{"formula": "anatase HfO2", "sg": "I41/amd", "xc": "vdW-DF", "computed min. direct gap [eV]": 4.633, "measured": "HfO2 (phase not stated): smallest direct gap 5.9 eV"}
{"formula": "Fe₄Co₂PtNi", "sg": "No. 38", "case": "ε_[100] = -3.6%, uniaxial", "xc": "PBEsol", "remark": "doubtful", "ΔE vs. the undeformed cell [meV/atom]": 10.05}
{"formula": "Sr2TiRuO6", "sg": "I4/m", "xc": "PBE", "density [g/cc]": 5.673, "average nearest-neighbor distance [Å]": 2.111, "unit-cell edge length a [Å]": 5.573, "lattice constant c [Å]": 7.921, "average distance from the Ru site to its 6 nearest neighbors [Å]": 1.990}
{"formula": "NaAu₂", "sg": "No. 227", "xc": "LDA", "average volume per atom [Å³/atom]": 19.4, "measured": "volume 20.16 Å³/atom (diffraction)"}
{"formula": "ordered Sn₀.₁Si₀.₄Ge₀.₅", "sg": "No. 82", "case": "ε_[100] = +2%, uniaxial", "xc": "AM05", "me* [m_0]": 0.27}
{"formula": "rock-salt PbSe", "xc": "PBEsol", "Poisson's ratio (Hill)": 0.263, "vL (polycrystal) [km/s]": 3.362, "aggregate shear-wave velocity VS [km/s]": 1.907, "ΘD (elastic) [K]": 207.1, "measured": "Poisson's ratio 0.29 (rock salt, ultrasonic sound velocity), longitudinal speed of sound 3200 m/s (300 K, ultrasonic pulse-echo), transverse speed of sound 1760 m/s (NaCl type), Debye temperature 138 K (cubic, single crystal)"}
{"formula": "Cd₅ZnS₅Se", "sg": "No. 156", "xc": "PET-OMAD-S (machine-learned potential)", "lowest zone-centre optic mode frequency (negative when imaginary) [cm-1]": 25.04}
{"formula": "Mn₂NiLiSb₂", "sg": "No. 160", "xc": "PET-OMat-S (machine-learned potential)", "C44 [GPa]": 28.20, "Poisson's ratio (Hill)": 0.310, "vL (polycrystal) [km/s]": 4.133, "aggregate shear-wave velocity VS [km/s]": 2.168, "ΘD (elastic) [K]": 274.8}
{"formula": "ordered W₀.₅Mo₀.₅O₃", "sg": "No. 6", "case": "(001) biaxial strain, ε∥ = +2%, ε⊥ = 0", "xc": "rev-vdW-DF2", "average nearest-neighbor distance [Å]": 1.792, "min. Mo–1NN distance [Å]": 1.679, "maximum distance from Mo to its first-shell neighbors [Å]": 2.179}
{"formula": "TaTi3Zn2Si2", "sg": "Cmcm", "xc": "PBE", "remark": "doubtful: it includes the strain energy of another functional's geometry", "energy relative to the Fmm2 ordering [meV/atom]": -24.62}
{"formula": "CrFeB₈", "sg": "No. 10", "xc": "PBEsol", "average volume per atom [Å³/atom]": 7.1}
{"formula": "La₃ScO₄Cl₄", "sg": "No. 107", "xc": "MACE-MPA-0 (machine-learned potential)", "remark": "without LO-TO splitting", "top zone-centre optical mode [cm-1]": 562}
{"formula": "w-BN", "sg": "No. 186", "case": "ε_[0001] = +1%, uniaxial", "xc": "non-SCC DFTB (tight binding)", "computed band gap Eg [eV]": 8.43, "measured": "unstrained BN (hexagonal layered, P63/mmc): band gap 6.08 eV (two-photon excitation spectroscopy)"}
{"formula": "YSc₂InN₄", "sg": "No. 10", "case": "(001) biaxial strain, ε∥ = +2.25%, ε⊥ = 0", "xc": "MACE-MPA-0 (machine-learned potential)", "ΔE vs. the undeformed cell [meV/atom]": 16.74, "half-trace of the in-plane stress tensor (compression negative) [GPa]": 8.907}
{"formula": "HBr", "sg": "I4mm", "xc": "LDA", "average volume per atom [Å³/atom]": 18.9, "measured": "HBr (Cmc21): volume 23.36 Å³/atom (diffraction)"}
{"formula": "ordered Mg₀.₅Zn₀.₅O", "sg": "No. 166", "case": "ε_[1-100] = +2%, uniaxial", "xc": "PBEsol", "lowest zone-centre optic mode frequency (negative when imaginary) [cm-1]": 145.1}